Computed values

We ran LDA on the (110) face of Ir₂TaTi in P4/mmm (4.1 Å film) (remark: doubtful: it includes the strain energy of another functional's geometry) and found that its surface energy γ is 2.9 J/m^2.

We ran PET-OMat-S+D3(BJ) (machine-learned potential) on Te substituting for As (site 1 of 2) in In6GaP5As2 in Cm (1 in 6) and found that its substitutional energy is 0.1 eV.

We ran HSE06 on the (101) face of Ga₃Rh₂Ru in P4/mmm (8.5 Å film) and found that its mean density of states in a window of roughly ±0.2 eV centred on EF is 0.329 states/eV per atom.

We ran r²SCAN on In4Bi3Sb in P-43m and found that its calculated band gap is 0.0 eV.

We ran PBEsol+D3(BJ) on a neutral antimony-on-arsenic antisite defect (SbAs) (site 3 of 3) in Al₇As₃Sb₄ in R3m (42-atom cell, from the pure elements) (remark: doubtful: it includes the strain energy of another functional's geometry) and found that its energy of formation is 0.4 eV.

When BiGaSnTe in R3m is calculated with r²SCAN+D3(BJ), the calculated band gap is 0.0 eV.

When a freestanding sheet of In₂BiSbTe₆ in Pm (1 layer) is calculated with rev-vdW-DF2, the E_form is -0.1 eV per atom.

We ran r²SCAN on nitrogen on the boron site (NB) (site 4 of 4) in β-B₃Si (1 in 24) and found that its substitutional energy is 3.3 eV.

When 1T-TaSe₂ is calculated with r²SCAN+D3(BJ), the volume per atom is 22 A^3/atom. As measured, TaSe2 (P63/mmc) has a volume of 21.58 Å³/atom (diffraction).

We ran WC on the (110) face of PdCoV₂ in P4/mmm (7.4 Å film) and found that its mean density of states in a window of roughly ±0.2 eV centred on EF is 1.097 states/eV per atom.

We ran mTASK on the (010) surface of AuSnSbTe3 in P21/m (6.4 Å film) and found that its calculated minimum direct band gap is 0.914 eV.

When iron on the aluminum site (FeAl) (site 4 of 5) in Al₅NiPt₃ in P3m1 (1 in 20) is calculated with r²SCAN, the mean density of states in a window of roughly ±0.4 eV centred on EF is 0.522 states/eV per atom, the spin polarisation near the Fermi level is 1.21 %, the cell spin magnetic moment is 3.196 Bohr magnetons and the maximum spin magnetic moment on a single atom is 3.367 Bohr magnetons.

We ran optPBE-vdW on the (001) face of Zn₃CuPt in C2/c (8.7 Å film) and found that its E_vac − EF is 4.8 eV.

We ran PBEsol on the (110) face of Cd₂SSe in I4̄2d (8.4 Å film) and found that its surface energy γ is 0.4 J/m^2.

When Pd₉CoFe₂ in P4/mmm is calculated with r²SCAN, the mean density of states in a window of roughly ±0.4 eV centred on EF is 0.767 states/eV per atom, the spin polarisation near the Fermi level is -45.48 % and the maximum spin magnetic moment on a single atom is 3.575 Bohr magnetons.

When platinum on the ruthenium site (PtRu) in Al₃Ru₂ in I4/mmm (1 in 10) is calculated with PET-MAD-S 1.6 (machine-learned potential), the substitutional energy is -0.9 eV.